InN4Sc2Y [P2/m]; r2SCAN; atomic volume 12.6 Å³ per atom
AlAs2Ga3Sb2 [Amm2]; LDA; atomic volume 25.1 Å³ per atom
InGa3As4 [P-4m2]; PBEsol+D3(BJ); atomic volume 23.3 Å³ per atom
matlockite-type BaBrF; PET-OMAD-S (machine-learned potential); atomic volume 24.6 Å³ per atom; vs experiment: volume = 25.20 Å³/atom (diffraction)
BaLi4Pt2 [I4/mmm]; PBEsol; atomic volume 17.0 Å³ per atom
Pd2AuIn3 [P-3m1]; r2SCAN+rVV10; atomic volume 18.0 Å³ per atom
MgAuIn [F-43m]; LDA; atomic volume 21.4 Å³ per atom
Hg4MgSe4Te2Zn [Cm], at 8 GPa; PET-MAD-S 1.6 (machine-learned potential); atomic volume 24.8 Å³ per atom
GaIn3PSb3 [R3m], at 2 GPa; HSEsol; atomic volume 29.1 Å³ per atom
HgPbS2 [P-4m2]; PBEsol; atomic volume 29.8 Å³ per atom
BiCaO3 [R3], at 10 GPa; r2SCAN; atomic volume 13.5 Å³ per atom
CuNb2Rh [C2/m]; PBEsol; atomic volume 14.9 Å³ per atom
Pt2AgGa [Fmmm]; HSE06; atomic volume 15.3 Å³ per atom
Co4FeRu3 [Im-3m]; PBEsol; atomic volume 12.0 Å³ per atom
Mg4Se2SnTe3 [R3m], +1% biaxial strain in the (0001) plane; r2SCAN+rVV10; atomic volume 25.2 Å³ per atom
half-Heusler NbRuSb; HSE06; atomic volume 19.1 Å³ per atom
D022 Ni3W; vdW-DF2; atomic volume 12.8 Å³ per atom
Al5N4P [I-4m2]; r2SCAN; atomic volume 12.0 Å³ per atom
Al2MgO4 spinel, +1% uniaxial strain along [110]; PBEsol; atomic volume 9.6 Å³ per atom; vs experiment: unstrained Al2MgO4 (Fd-3m): volume = 9.42 Å³/atom (diffraction)
Al3NiRh [Cmcm]; PBEsol; atomic volume 13.1 Å³ per atom
Ge2MoNi2Pd [P4mm], -1.5% uniaxial strain along [001]; HSE06; atomic volume 13.4 Å³ per atom
AuCa2 [Cmce], +0.5% uniaxial strain along [100]; HISS; atomic volume 35.0 Å³ per atom
TaTi2N3 [Amm2]; PBEsol; atomic volume 9.9 Å³ per atom
Ge5S4Se [R-3m]; r2SCAN; atomic volume 20.1 Å³ per atom
GaLaSi [P-6m2]; PET-OMat-S (machine-learned potential); atomic volume 22.5 Å³ per atom
AuSbSr [Amm2]; r2SCAN+SOC; atomic volume 28.5 Å³ per atom; vs experiment: AuSbSr (P63/mmc): volume = 27.40 Å³/atom (diffraction)
B3N2P [Imm2], -0.5% biaxial strain in the (100) plane; PET-MAD-S 1.6 (machine-learned potential); atomic volume 7.7 Å³ per atom
TaV2 [I4/mmm]; PBEsol; atomic volume 14.6 Å³ per atom; vs experiment: TaV2 (Fd-3m): volume = 15.29 Å³/atom (diffraction)
K4SiCN4 [C2/m]; r2SCAN; atomic volume 20.0 Å³ per atom
RbZnSbCl6 [P312]; r2SCAN+rVV10; atomic volume 30.3 Å³ per atom
tetragonal copper nitroprusside (C5CuFeN6O), -1.2% biaxial strain in the (001) plane; HSE06; atomic volume 19.5 Å³ per atom
GaIn2NSb2 [P3m1], +1.5% biaxial strain in the (11-20) plane; r2SCAN+SOC; atomic volume 26.4 Å³ per atom